DFT results

## alpha-SnO, (001) in-plane biaxial strain of -0.8%
revPBE+D3(BJ) results
volume: 17.4 Å³/atom
measured: unstrained SnO (P4/nmm): volume 17.48 Å³/atom (diffraction)

## TaTiSi$_{4}$ in F222, under uniaxial strain of -2.4% in the [100] direction
MACE-MPA-0 (machine-learned potential) results
volume: 14.1 Å³/atom

## SnSi$_{7}$ in P3m1, under uniaxial strain of +3.6% in the [0001] direction
BLYP results
density of states within about 0.2 eV of the Fermi level: 0.100 states/eV per atom

## NaLi2Sc3N3Cl3 in Cm, +1.2% biaxial strain in the (010) plane
PBEsol results
volume: 14.9 Å³/atom

## Be5Au in F-43m
PBE results
volume: 9.5 Å³/atom
measured: volume 9.44 Å³/atom (diffraction)

## Ru$_{4}$Nb$_{3}$Ti in P4/mmm, (001) in-plane biaxial strain of -3.6%
r2SCAN results
density of states within about 0.2 eV of the Fermi level: 0.935 states/eV per atom

## AsSb$_{3}$Se$_{2}$Te$_{4}$ in R3m
PBE+D3(BJ) results
density: 6.492 g/cm³
mean distance to the nearest neighbour: 2.912 Å
lattice constant a: 4.138 Å
lattice constant c: 57.36 Å
mean distance from the As site to its 3 nearest neighbours: 2.721 Å

## Al$_{3}$Cu$_{2}$Pt in P4/mmm
PBE results
density of states within about 0.2 eV of the Fermi level: 0.265 states/eV per atom

## Al$_{3}$GaN$_{4}$ in P-43m, +3.6% shear deformation between [001] and [110]
PBEsol results
lowest optical phonon at the zone centre (negative if imaginary): 241.4 cm⁻¹

## ZnBeO$_{2}$ in I-42d
TASK results
hole mass (harmonic mean over directions): 1.324 m_e

## body-centered cubic Zr
MEAM (force field) results
volume: 22.9 Å³/atom
measured: volume 23.72 Å³/atom (diffraction)

## AlAsO$_{4}$ in P3$_{1}$21
PBE+D3(BJ) results
theoretical band gap: 3.74 eV

## SbVSe$_{4}$ in P-6m2, antiferromagnetic order between adjacent (0001) planes
PBE+D3(BJ) results
density of states within about 0.4 eV of the Fermi level: 0.515 states/eV per atom
largest spin moment on one atom: 0.948 μB
energy relative to the ferromagnetic start: 6.41 meV per V atom

## NbHfPb$_{2}$O$_{6}$ in I4mm, in the unit cell of Pb$_{2}$HfTiO$_{6}$
PBE results
density of states within about 0.2 eV of the Fermi level: 0.381 states/eV per atom

## gamma-AlTi in P4/mmm
PBEsol results
remark: without LO-TO splitting
highest zone-center phonon frequency: 312 cm-1

## B2CS in R3m, at 4.5 GPa
PW91 results
mean electron effective mass: 0.36 m_e

## Na2TaNbO6 in R3, +0.5% uniaxial strain along [0001]
PET-OMAD-S (machine-learned potential) results
volume: 11.9 Å³/atom

## Co$_{8}$Nb$_{3}$Ti in P-4m2, (001) in-plane biaxial strain of -1.5%
MACE-MPA-0 (machine-learned potential) results
volume: 12.6 Å³/atom

## AlYIn$_{2}$N$_{4}$ in P1
LDA results
formation energy: -0.95 eV/atom

## B2 ZnY in Pm-3m
PBEsol results
bulk modulus: 67 GPa
measured: bulk modulus 64.2 GPa (single crystal, from single-crystal elastic constants)

## Pd$_{4}$GeSi in Pmmn, under 4 GPa
PBE results
volume: 14.5 Å³/atom

## AlMgSe$_{2}$I in P2/m, +5.4% shear deformation between [001] and [010]
PBE+D3(BJ) results
energy relative to the unstrained cell: 2.901 meV/atom
shear stress: 0.657 GPa

## Sc$_{4}$GeO$_{8}$ in C2/m
PBEsol results
volume: 11.9 Å³/atom

## Nb2O5 in Pmmn, +2.25% biaxial strain in the (010) plane, other dimensions held
r2SCAN results
hole mass (harmonic mean over directions): 2.201 m_e
energy relative to the unstrained cell: 12.82 meV/atom
mean in-plane stress, positive in tension: 6.454 GPa